Simulation summary

Formula  Symmetry  System  Functional  Remark  Result  experiment
TiSi2  Cmcm, orthorhombic  -  RPBE on r2SCAN geometries  -  formation energy -0.5 eV/atom  TiSi2 (Fddd): formation enthalpy = -160 kJ/mol (mass spectrometry)
a-Al2O3/a-SiO2 stack  -  Al atom (bonded to 4 O at 1.76 to 1.81 Å; 2.6 Å from the defect's centre; 3.3 Å into the amorphous Al2O3 from the interface) at an O vacancy (charge +2; 5.2 Å into the amorphous Al2O3 from the interface) in a stack  HSE06 ΔSCF  atoms' shifts narrowly missed their lab check; one small model of the interface; includes a wider rearrangement of the stack; the frozen core made Al's shifts 12% off in test molecules  core-level Al 2p binding-energy shift (relative to the same atom without the defect) 0.47 eV  -